Simulation summary

According to GAM, scandium phosphide (ScP) (space group Fm-3m, no. 225) (with the lattice vectors of GaP) has a calculated band gap of 0.00 eV. Experiment gives unstrained ScP (Fm-3m) a band gap of 1.1 eV. According to GGA-PBEsol, barium iron oxide (BaFe4O7) (space group P63/m, no. 176) (+2.25% uniaxial deformation along [1-100]) (remark: not the ground state) has a calculated band gap of 0.00 eV. At the HSE level, Bi2InO4F (space group C2/m, no. 12) shows a calculated band gap of 3.39 eV. At the r²SCAN level, ordered PbSnSe0.25Te1.75 (space group R3m, no. 160) (at 1.5 GPa) shows a calculated band gap of 0.41 eV. According to GAM, VTaSi (space group I4/mmm) (on the lattice of ZrTaSi) has a calculated band gap of 0.00 eV. At the SCAN0 level, CsHgN3O6 (space group R3, no. 146) shows a calculated band gap of 3.55 eV. At the HSE level, intermetallic V6MoFe (space group Pm-3, no. 200) shows a calculated band gap of 0.00 eV. According to r2SCAN+rVV10, ZnLa2MnO6 (space group R-3) has a calculated band gap of 2.41 eV. At the CAM-B3LYP level, YLiO2 (space group P63/mmc) shows a calculated band gap of 8.02 eV. At the HSE level, Pb2HgSSe2 (space group I4mm, no. 107) shows a calculated band gap of 0.00 eV. At the HSE level, barium calcium niobium sulfide (Ba2CaNbS6) (space group C2/m, no. 12) (at 4 GPa) shows a calculated band gap of 0.00 eV. At the HSE level, B6As5Sb (space group Cm, no. 8) shows a calculated band gap of 1.51 eV. According to DSH, ordered GaSe0.5S0.5 (space group Cm, no. 8) (-2% uniaxial deformation along [100]) (remark: doubtful: the step to a band edge, which was taken from another method's bands, may not hold here) has a calculated band gap of 2.24 eV. According to WC, intermetallic Fe5PtNi6 (space group Immm, no. 71) has a calculated band gap of 0.00 eV. At the HSE level, ordered YAs0.75P0.25 (space group Pm-3m, no. 221) (with the lattice vectors of Pu4As3P) shows a calculated band gap of 0.00 eV. According to HSE, ordered Hf2Fe2AuRhAl0.5In1.5 (space group Fmm2, no. 42) has a calculated band gap of 0.00 eV. At the HSE level, intermetallic MnFe3 (space group P4/mmm, no. 123) shows a calculated band gap of 0.00 eV. According to HSE, indium gallium aluminum nitride (InGa4AlN6) (space group Pmm2, no. 25) has a calculated band gap of 2.59 eV. At the HSE12s+SOC level, HfNi6Ge6 (space group P6/mmm) (+1.5% biaxial strain in the (0001) plane) shows a calculated band gap of 0.00 eV. At the r2SCAN+rVV10 level, ordered CuSn0.5Ge0.5O3 (space group Pmm2, no. 25) (-1.5% (001) biaxial strain) shows a calculated band gap of 0.00 eV. At the HSE12 level, scandium yttrium selenide (ScYSe3) (space group P21/m, no. 11) shows a calculated band gap of 2.01 eV. According to HSE, scandium indium sulfide (Sc4In3S) (space group Cmmm, no. 65) has a calculated band gap of 0.00 eV. According to HSE, intermetallic RuPb2 (space group P4/mmm, no. 123) has a calculated band gap of 0.00 eV. According to B1WC, barium titanium oxide (BaTi2O5) (space group Pnma, no. 62) has a calculated band gap of 4.28 eV. When BaTi2O5 (C2) is measured, the optical gap is 3.4 eV (roughly, at an unstated temperature, from the optical absorption edge, on a single crystal). According to v2-sregTM, iron silicide (Fe5Si) (space group P-3m1, no. 164) (-1% (0001) biaxial strain) has a calculated band gap of 0.00 eV. According to vdW-DF3-opt1, chalcopyrite AgGaSe2 (space group I-42d, no. 122) (under +3.38% shear between [001] and [110]) has a calculated band gap of 0.15 eV. As measured, unstrained AgGaSe2 (chalcopyrite, I-42d) has a band gap of 1.8 eV (298 K). At the GGA-PBEsol level, Ti2ZrSe2Te4 (space group P3m1, no. 156) shows a calculated band gap of 0.00 eV. At the GGA-PBEsol level, Zr2MnIr2CuAl2 (space group P-4m2, no. 115) (P-4m2 chemical order, 67% hetero-pairs) shows a calculated band gap of 0.00 eV. At the DFT-LDA level, lanthanum yttrium tantalum oxide (LaYTa2O8) (space group C2, no. 5) (+2% (001) biaxial strain) shows a calculated band gap of 4.07 eV. At the mBEEF level, intermetallic V10CuAu (space group C2/m, no. 12) (under +4.5% shear between [010] and [100]) shows a calculated band gap of 0.00 eV. At the v2-sregTM level, zirconium molybdenum tin selenide (ZrMo2SnSe8) (space group P2/m, no. 10) shows a calculated band gap of 0.00 eV. According to r²SCAN, TaMoSi2C4 (space group P3m1, no. 156) (at 2 GPa) has a calculated band gap of 0.00 eV.